Crystal, Symmetry, System, Functional, Result, experimental value
CoBr2, I-42d, -, HSE06, computed energy band gap 3.9 eV, "CoBr2 (P-3m1): band gap 3.0 eV (film, 1 layer, scanning tunnelling spectroscopy)"
KAgFe2S4, Pc, -, HSE06, computed energy band gap 2.0 eV, -
GeIr2O6, Pbcn, -, r2SCAN, magnetic moment per atom 0.0 μB/atom, -
Ag2SiSe3, Cmc21, non-spin-polarized, r²SCAN+rVV10, density 5.51 g/cm3; energy of cohesion 3.50 eV per atom, -